crystal  space group  system  theory  remark  result  measured
CoAgCl3  Cmc21  -  rev-vdW-DF2  -  enthalpy of formation -0.59 eV atom⁻¹  -
CsPo  Fm-3m  -  GGA-PBEsol  -  density of electronic states g(E) within roughly 0.2 eV on either side of the Fermi level 3.232 states/eV per atom; mean Fermi velocity ⟨vF⟩ 1.662 10⁵ m/s; ΔE (vs. Pbam phase) 501.5 meV atom⁻¹  -
Al7Co2Mn2  C2/m  +2% biaxial strain in the (001) plane, other dimensions held  PBEsol+DMFT  -  largest paramagnetic-state d-shell local moment at long times 1.887 μ_B; largest unscreened (instantaneous) d-shell local moment 2.566 μ_B  -
C5FeO5  C2/c  at 0.5 GPa  r²SCAN+D3(BJ)  doubtful  hole conductivity effective mass (directional harmonic mean) 5.958 m_0  -
Ga2MnSbO8  Cmmm  at 15 GPa  GGA-PBEsol  -  net magnetization 0.17 μ_B/atom  -
Pb4MgS3Se2  R3m  -  HSE12  -  V/N 33.3 Å³ per atom  -
Au4TeSeS6  P1  -  LAK  doubtful  hole conductivity effective mass (directional harmonic mean) 1.125 m_0  -
Pt2Ta2SiGe  Pm  -  HISS  -  density of electronic states g(E) within roughly 0.2 eV on either side of the Fermi level 0.240 states/eV per atom  -
Sn2WS4Se2  P1  P1 order  r²SCAN+rVV10  -  enthalpy of formation -0.54 eV atom⁻¹  -
Al5GaP6  P31m  +1% uniaxial strain along [11-20]  GGA-PBEsol  -  energy difference ΔE with respect to the unstrained lattice 0.773 meV atom⁻¹; uniaxial stress (tension positive) 1.251 GPa  -
V4GaS8  F-43m  -0.75% biaxial strain in the (001) plane  r²SCAN  -  density of electronic states g(E) within roughly 0.4 eV on either side of the Fermi level 0.650 states/eV per atom; energy difference ΔE with respect to the unstrained lattice 0.988 meV atom⁻¹; mean in-plane stress (negative in compression) -1.190 GPa  -
Hf4PtPd  P4/mmm  +1.5% biaxial strain in the (001) plane  r²SCAN  -  length of lattice vector a 3.332 Å; unit cell dimension c 10.45 Å; crystal density 14.53 g/cm³; mean nearest-neighbour distance 2.876 Å; shortest bond length from Hf to its first coordination sphere 2.867 Å; longest Hf bond length in the first coordination shell 3.593 Å  -
NiPdIn2  Pmm2  +1% biaxial strain in the (001) plane  GGA-PBEsol  -  V/N 16.2 Å³ per atom  -
Ir2SrBaO6  P3m1  -  GGA-PBEsol  -  enthalpy of formation -1.66 eV atom⁻¹  -
PbNiLi2O4  P2/m  -  HSE  -  enthalpy of formation -1.42 eV atom⁻¹  -
Ga3InPSb3  P3m1  -  r²SCAN-L  -  V/N 28.3 Å³ per atom  -
Rh4CoCr2V  I4/mmm  -  r²SCAN  doubtful  density of electronic states g(E) within roughly 0.2 eV on either side of the Fermi level 1.049 states/eV per atom; degree of spin polarisation around EF 3.43 %; maximum spin magnetic moment on a single atom 2.663 μ_B  -
ZrP2O6H2  P-3m1  +0.8% biaxial strain in the (0001) plane  r²SCAN+D3(BJ)  -  V/N 12.3 Å³ per atom  unstrained ZrP2O6H2 (P-3m1): volume = 12.89 Å³/atom (diffraction)
SnNbZrS6  Cm  -  r²SCAN+D3(BJ)  -  density of electronic states g(E) within roughly 0.2 eV on either side of the Fermi level 0.307 states/eV per atom  -
Mo2ZrHfN4  R3m  -  N12  -  density of electronic states g(E) within roughly 0.2 eV on either side of the Fermi level 0.573 states/eV per atom  -
Ti6Sb2O  C2/m  -  GGA-PBEsol  -  bulk modulus B0 138 GPa  -
bcc Sr  -  -  GGA-PBEsol  -  V/N 51.2 Å³ per atom  Sr (Fm-3m): volume = 56.32 Å³/atom (diffraction)
ScMgSi6  P4/mmm  -  SOGGA11  -  V/N 17.2 Å³ per atom  -
TaFe6Ga  P4/mmm  -  GGA-PBEsol  -  length of lattice vector a 3.550 Å; unit cell dimension c 7.591 Å; crystal density 10.17 g/cm³; mean nearest-neighbour distance 2.510 Å; shortest bond length from Ta to its first coordination sphere 2.510 Å; longest Ta bond length in the first coordination shell 2.664 Å  -